Computed values

| crystal | space group | case | functional | remark | result | measured |
|---|---|---|---|---|---|---|
| GeSi₂O₆ | C222 | lattice parameters set to SnSi₂O₆ values | GGA-PBE | - | average nearest-neighbour interatomic distance 1.675 angstrom; average Ge-site bond length (4 nearest neighbors) 1.792 angstrom | - |
| gamma-TiCu | P4/nmm | +0.75% biaxial strain in the (001) plane | PET-OMAD-S (machine-learned potential) | - | total energy per atom referenced to zero strain 0.994 meV/atom; ⟨σ∥⟩ (tension positive) 1.545 GPa | - |
| Fe₂CoNi | Pmmm | biaxially strained by +1% in the (100) plane | GGA-PBE | - | calculated band gap 0.00 eV | - |
| Mn2Pb5BiO10 | I4/mmm | - | PBE+U | - | formation enthalpy -1.49 eV per atom | - |
| ordered In₀.₅Ga₀.₅S₀.₂₅Se₀.₇₅ | P3m1 | +1% [1-100] uniaxial strain | PET-MAD-S 1.6+D3(BJ) (machine-learned potential) | - | mean atomic volume 26.1 Å³ per atom | - |
| KSn₄P₃O₁₂ | R3c | biaxially strained by +2.4% in the (0001) plane | GGA-PBE | doubtful: the cells may differ in a second way, such as a distortion that only some of them made, so their differences needn't come from the stated change | electron effective mass m* 1.42 m_e | - |
| Co | Fm-3m | - | PW91 | - | Debye temperature from elastic constants 498.7 K | Debye temperature = 410 K (cubic) |
| LiBeBi | P6₃/mmc | - | GGA-PBE | without LO-TO splitting | highest optical phonon frequency at Γ 496 cm⁻¹ | - |
| ordered KTa₀.₅Nb₀.₅O₃ | Pm | biaxially strained by -3% in the (001) plane | HSE06@PBE | - | calculated minimum direct band gap 4.470 eV | - |
| PtAg₃ | Pm-3m | - | AM05 | doubtful | DOS near EF (about ±0.2 eV) 0.299 states/eV per atom | - |
| rock salt InN | - | under 6 GPa pressure | PBE+rVV10L | - | mean atomic volume 12.5 Å³ per atom | InN (P63mc) at ambient pressure: volume = 15.39 Å³/atom (diffraction) |
| Ta₂VO₆ | P-42₁m | - | PET-OMat-S (machine-learned potential) | - | mean atomic volume 12.1 Å³ per atom | Ta2VO6 (P42/mnm): volume = 11.05 Å³/atom (diffraction) |
| ordered GaSe₀.₅S₀.₅ | P-6m2 | - | PBE+D3(BJ) | - | formation enthalpy -0.63 eV per atom | - |
| CsGeBr₂I | Amm2 | - | GGA-PBEsol | - | wavenumber of the lowest-lying optical phonon at the Brillouin zone centre (negative if imaginary) 19.85 cm⁻¹ | - |
| InTe | P6₃/mmc | under 2 GPa pressure | PET-OMat-S+D3(BJ) (machine-learned potential) | - | Hill shear modulus 10.03 GPa; isotropic Young's modulus in the Voigt–Reuss–Hill (VRH) scheme 27.50 GPa; elastic stiffness c11 56.01 GPa; elastic stiffness c12 25.96 GPa; elastic stiffness c13 22.06 GPa; elastic stiffness c33 66.29 GPa | - |
| ordered Sn₀.₃₇₅Ge₀.₆₂₅ | P3m1 | - | r2SCAN meta-GGA | - | DOS near EF (about ±0.2 eV) 0.123 states/eV per atom | - |
| ordered In₀.₅Al₀.₅As₀.₅Sb₀.₅ | Pmm2 | - | PET-OMat-S (machine-learned potential) | - | formation enthalpy -0.21 eV per atom | - |
| Co₁₀Ni₁₂AlC₆ | Fm-3m | - | GGA-PBE | - | mean atomic volume 9.5 Å³ per atom | - |
| HfW2MoN4 | P-3m1 | +3% biaxial strain in the (10-10) plane, other dimensions held | GGA-PBE | - | DOS near EF (about ±0.2 eV) 0.392 states/eV per atom; total energy per atom referenced to zero strain 45.30 meV/atom; ⟨σ∥⟩ (tension positive) 21.50 GPa | - |
| RuCo3Si8 | C2/m | - | GGA-PBE | - | unit-cell edge length a 12.72 angstrom; b-axis length 3.809 angstrom; lattice constant c 6.708 angstrom; ρ 5.189 g/cm3; average nearest-neighbour interatomic distance 2.326 angstrom; ∠(a, c) of the conventional cell 98.13 ° | - |
| Cs₂AuPBr₆ | P4/mmm | - | PET-OMAD-S (machine-learned potential) | without LO-TO splitting | highest optical phonon frequency at Γ 216 cm⁻¹ | - |
| Sr₂TiRuO₆ | P4/mmm | - | DFT-LDA | - | DOS near EF (about ±0.2 eV) 0.348 states/eV per atom | - |
| TiMoN₂ | C2/m | biaxially strained by +1.6% in the (100) plane | GGA-PBEsol | - | unit-cell edge length a 9.701 angstrom; b-axis length 5.748 angstrom; lattice constant c 5.626 angstrom; ρ 7.277 g/cm3; average nearest-neighbour interatomic distance 2.145 angstrom; minimum first-shell distance around N 2.128 angstrom | - |
| tetragonal WO₃ | P4/nmm | biaxially strained by -1.5% in the (100) plane | GGA-PBEsol | doubtful | reciprocal of the direction-averaged inverse hole effective mass 1.634 m_e | - |